calcite-type MnCO₃ by SCAN → maximum site-projected spin moment 4.559 μ_B [experimental value: ordered moment = 5 μB (calcite, for Mn)]
MgTl2FeF6 [Cmmm] by PBE+U → maximum site-projected spin moment 3.800 μ_B
RuWO₅ [I4mm, no. 107], at the lattice parameters of SnWO₅ by HSE06 hybrid DFT → maximum site-projected spin moment 2.081 μ_B
LiCo3O6 [C2/m], +2% biaxial strain in the (001) plane by GGA-PBEsol → maximum site-projected spin moment 0.547 μ_B, energy difference ΔE with respect to the unstrained lattice 9.279 meV atom⁻¹, average in-plane stress (σxx + σyy)/2 (tensile > 0) 7.782 GPa
FeNbO₄ [Cmmm, no. 65], (001)-plane biaxial strain: +1% by GGA-PBEsol (remark: not the ground state) → maximum site-projected spin moment 3.730 μ_B, energy difference ΔE with respect to the unstrained lattice 2.236 meV atom⁻¹, average in-plane stress (σxx + σyy)/2 (tensile > 0) 3.238 GPa
rutile-type NiF₂ by GGA-PBEsol (remark: not the ground state) → maximum site-projected spin moment 1.720 μ_B [experimental value: ordered moment = 2 μB (tetragonal, for Ni, 23 K)]
La₂FeAlO₆ [P4/mmm, no. 123], under 10 GPa pressure by GGA-PBE (remark: doubtful) → maximum site-projected spin moment 2.064 μ_B
MnCo₆Pt [P4/mmm, no. 123], +1.5% biaxial strain parallel to (100), zero out-of-plane strain by GGA-PBE → maximum site-projected spin moment 2.428 μ_B
CrRh₆B₃ [Cm, no. 8] by GGA-PBE → maximum site-projected spin moment 2.030 μ_B
CdMn₂P₂O₁₀ [Fddd, no. 70] by PBE+U → maximum site-projected spin moment 3.620 μ_B
AuCoAsO₄ [P2₁/c, no. 14] by PBE+U → maximum site-projected spin moment 2.710 μ_B
LiMnO₂ [Pmmn, no. 59], (010)-plane biaxial strain: +0.5% by GGA-PBEsol → maximum site-projected spin moment 3.383 μ_B, energy difference ΔE with respect to the unstrained lattice 0.310 meV atom⁻¹, average in-plane stress (σxx + σyy)/2 (tensile > 0) 1.408 GPa [experimental value: unstrained LiMnO2 (Pmmn): ordered moment = 3.69 μB (for Mn, 11 K, neutron powder diffraction)]
Zn₂Cr₃CoO₈ [C2/m, no. 12] by PBE+U → maximum site-projected spin moment 2.940 μ_B
Cs2LiCr3F12 [R-3m] by PBE+U → maximum site-projected spin moment 2.900 μ_B
NiBr₂, sheet by PW91+U → maximum site-projected spin moment 1.665 μ_B
La₁₁Ni₄Hg₉ [Cmmm, no. 65] by GGA-PBE → maximum site-projected spin moment 0.000 μ_B
RbMnVF6 [Imma] by r2SCAN meta-GGA → maximum site-projected spin moment 4.600 μ_B
Cr₈AgO₁₃ [R3̄, no. 148] by r2SCAN meta-GGA → maximum site-projected spin moment 2.830 μ_B
SrCrO2 [P4/mmm] by PBEsol+U → maximum site-projected spin moment 3.550 μ_B
CrBr₃ [R3̄, no. 148] by rev-vdW-DF2 → maximum site-projected spin moment 2.905 μ_B [experimental value: ordered moment = 2.74 μB (for Cr, extrapolated to 0 K, by neutron diffraction, on a powder)]
Na₂VAlO₄ [C2/m, no. 12], AFM, alternating (010) planes by GGA-PBE → maximum site-projected spin moment 1.488 μ_B, ΔE with respect to the FM-initialized state 4.37 meV per V atom
MnBi₂Te₄, sheet by HSE06 hybrid DFT → maximum site-projected spin moment 4.430 μ_B
Mg₂CoO₃F [Pnma, no. 62] by r2SCAN meta-GGA → maximum site-projected spin moment 2.920 μ_B
Ni₂Ta₂O₇ [Ima2, no. 46] by PBE+U → maximum site-projected spin moment 1.800 μ_B